Simulation summary

Crystal & Symmetry & Case & Theory & Remark & Result & measured \\
\hline
Lu2ZnNi2 & Immm & ε_[100] = -3%, uniaxial & DFT (PBEsol) & - & density of states within about 0.2 eV of the Fermi energy 0.670 states/eV per atom; energy relative to the unstrained structure 5.631 meV atom⁻¹; longitudinal stress in uniaxial tension (+) or compression (−) -3.276 GPa & - \\
Ta6V2Pd & Immm & uniaxial strain ∥ [010]: +1.5%, transverse dimensions constant & DFT (PBEsol) & - & density of states within about 0.2 eV of the Fermi energy 0.903 states/eV per atom; energy relative to the unstrained structure 3.526 meV atom⁻¹; longitudinal stress in uniaxial tension (+) or compression (−) 4.400 GPa & - \\
CuTe & P4/nmm & - & PBEsol+SOC & - & density of states within about 0.2 eV of the Fermi energy 0.557 states/eV per atom & - \\
Ti3Mo & Imma & - & DFT (LDA) & doubtful: the average over energy may be far from the value at the Fermi level itself, and can even change the other way & density of states within about 0.2 eV of the Fermi energy 1.262 states/eV per atom & - \\
MnGaB & Cmmm & - & DFT (PBEsol) & - & density of states within about 0.2 eV of the Fermi energy 0.491 states/eV per atom; GH 113.6 GPa; E_VRH 282.2 GPa; Poisson's ratio (Voigt–Reuss–Hill average) 0.242; longitudinal wave velocity of the polycrystalline aggregate 6.901 km/s; S-wave velocity of the polycrystalline material 4.023 km/s & - \\
CoPd & Pmma & +1.5% (001) biaxial strain & PBEsol+SOC & - & density of states within about 0.2 eV of the Fermi energy 1.162 states/eV per atom; highest spin moment of any atom 1.910 Bohr magnetons; max. abs. orbital moment on a single atom 0.093 Bohr magnetons & unstrained Co0.5Pd0.5 (alloy, Fm-3m): ordered moment = 1.97 μB (for Co, magnetic diffuse neutron scattering) \\
Ag4CuIn3 & P3m1 & +0.8% biaxial strain in the (11-20) plane & DFT (r2SCAN) & - & density of states within about 0.2 eV of the Fermi energy 0.272 states/eV per atom; energy relative to the unstrained structure 0.833 meV atom⁻¹; mean biaxial stress (tension positive) 0.818 GPa & - \\
Sc3Sn & Pm-3m & - & vdW-DF2 & - & density of states within about 0.2 eV of the Fermi energy 2.121 states/eV per atom; ⟨vF⟩ 1.702 10⁵ m/s; GH 25.20 GPa; E_VRH 66.40 GPa; elastic tensor component C11 86.40 GPa; elastic tensor component C12 47.69 GPa & - \\
Ni4GeS4Se & R3m & - & DFT (r2SCAN) & - & density of states within about 0.2 eV of the Fermi energy 0.617 states/eV per atom & - \\
V2CoNiSi2 & P-4m2 & +1% (001) biaxial strain & AM05 & - & density of states within about 0.2 eV of the Fermi energy 1.085 states/eV per atom; highest spin moment of any atom 0.001 Bohr magnetons & - \\
Mn2AlB2 MAB phase & Cmmm & +2.4% biaxial strain in the (001) plane, other dimensions held & r2SCAN+rVV10 & - & density of states within about 0.2 eV of the Fermi energy 0.754 states/eV per atom; spin polarization near the Fermi level -42.34 %; highest spin moment of any atom 2.221 Bohr magnetons & unstrained Mn2AlB2 (Cmmm): ordered moment = 0.71 μB (for Mn, at 1.6 K, by neutron diffraction) \\
1T-NbSe2 & P-3m1 & ε_[11-20] = -2.4%, uniaxial & N12-SX & - & density of states within about 0.2 eV of the Fermi energy 0.410 states/eV per atom; ⟨vF⟩ 6.573 10⁵ m/s & - \\
Ti2Rh & I4/mmm & ε_[001] = -3%, uniaxial & hybrid DFT (HSE06) & - & density of states within about 0.2 eV of the Fermi energy 0.304 states/eV per atom; ⟨vF⟩ 5.604 10⁵ m/s; energy relative to the unstrained structure 9.634 meV atom⁻¹; longitudinal stress in uniaxial tension (+) or compression (−) -6.846 GPa & - \\
Sn3SSe3Te2 & P3m1 & - & TM & - & density of states within about 0.2 eV of the Fermi energy 0.227 states/eV per atom & - \\
Ag3In & I4/mmm & ε_[001] = +0.8%, uniaxial & MS2 & - & density of states within about 0.2 eV of the Fermi energy 0.296 states/eV per atom; ⟨vF⟩ 12.58 10⁵ m/s & - \\
ZrTaSnS6 & Cm & -0.5% (001) biaxial strain & r2SCAN+D3(BJ) & - & density of states within about 0.2 eV of the Fermi energy 0.242 states/eV per atom; energy relative to the unstrained structure 0.343 meV atom⁻¹; mean biaxial stress (tension positive) -0.435 GPa & - \\
SrMg2Zn2 & I4/mmm & - & DFT (PBEsol) & - & density of states within about 0.2 eV of the Fermi energy 0.586 states/eV per atom & - \\
Zn5Sc3 & Cmmm & - & hybrid DFT (HSE06) & - & density of states within about 0.2 eV of the Fermi energy 0.330 states/eV per atom; GH 45.15 GPa; E_VRH 113.1 GPa; Poisson's ratio (Voigt–Reuss–Hill average) 0.253; longitudinal wave velocity of the polycrystalline aggregate 5.043 km/s; S-wave velocity of the polycrystalline material 2.902 km/s & - \\
Sr4Au3Sb & I4/mmm & -1% (001) biaxial strain & DFT (PBEsol) & - & density of states within about 0.2 eV of the Fermi energy 0.546 states/eV per atom; energy relative to the unstrained structure 1.286 meV atom⁻¹; mean biaxial stress (tension positive) -0.766 GPa & - \\
Fe5RhPt2 & I4/mmm & +2% biaxial strain in the (001) plane & DFT (r2SCAN) & - & density of states within about 0.2 eV of the Fermi energy 0.814 states/eV per atom; spin polarization near the Fermi level -68.03 %; highest spin moment of any atom 3.101 Bohr magnetons & - \\
NpOSe & P4/nmm & ε_[100] = +2.4%, uniaxial & DFT (PBEsol) & doubtful & density of states within about 0.2 eV of the Fermi energy 2.018 states/eV per atom; spin polarization near the Fermi level 99.57 % & - \\
MgNi2Ga & Fm-3m & - & DFT (r2SCAN) & - & density of states within about 0.2 eV of the Fermi energy 0.591 states/eV per atom; ⟨vF⟩ 5.394 10⁵ m/s; GH 44.90 GPa; E_VRH 121.5 GPa; elastic tensor component C11 154.9 GPa; elastic tensor component C12 129.9 GPa & - \\
SrY4S5 & R-3m & - & DFT (LDA) & doubtful & density of states within about 0.2 eV of the Fermi energy 0.354 states/eV per atom & - \\
Ag2InSbSe4 & I-4m2 & - & DFT (PBEsol) & - & density of states within about 0.2 eV of the Fermi energy 0.270 states/eV per atom & - \\
MnFe2Co4Ni2 & P3m1 & in the MnFe2Co4Pd2 lattice & hybrid DFT (HSE06) & - & density of states within about 0.2 eV of the Fermi energy 0.389 states/eV per atom; spin polarization near the Fermi level -45.00 %; highest spin moment of any atom 3.725 Bohr magnetons & - \\
ScTe & P63/mmc & +1.5% biaxial strain in the (10-10) plane & HISS & doubtful: the k-mesh, or the interpolation on it, may be too coarse & density of states within about 0.2 eV of the Fermi energy 0.450 states/eV per atom & - \\
Cu2Al3 & P-3m1 & ε_[1-100] = +1.6%, uniaxial & hybrid DFT (HSE06) & - & density of states within about 0.2 eV of the Fermi energy 0.190 states/eV per atom & - \\
V2Rh3Pt & Cmmm & shear strain of +3% between the [010] and [001] directions & AM05 & - & density of states within about 0.2 eV of the Fermi energy 0.999 states/eV per atom & - \\
Co2AgCu2 & I4mm & - & DFT (PBEsol) & - & density of states within about 0.2 eV of the Fermi energy 0.629 states/eV per atom; spin polarization near the Fermi level -45.95 %; highest spin moment of any atom 1.588 Bohr magnetons & - \\
potarite (PdHg) & P4/mmm & shear strain of +1.5% between the [100] and [001] directions & DFT (LDA) & - & density of states within about 0.2 eV of the Fermi energy 0.266 states/eV per atom; ⟨vF⟩ 10.10 10⁵ m/s; energy relative to the unstrained structure 0.980 meV atom⁻¹; stress in shear 1.233 GPa & - \\
V5Ru4Co & P4/mmm & - & BLYP & - & density of states within about 0.2 eV of the Fermi energy 1.519 states/eV per atom; spin polarization near the Fermi level 17.86 %; highest spin moment of any atom 1.252 Bohr magnetons & - \\
cubic TiAl3 & - & ε_[110] = -2%, uniaxial & hybrid DFT (HSE06) & - & density of states within about 0.2 eV of the Fermi energy 0.443 states/eV per atom; ⟨vF⟩ 6.461 10⁵ m/s; energy relative to the unstrained structure 3.370 meV atom⁻¹; longitudinal stress in uniaxial tension (+) or compression (−) -3.894 GPa & - \\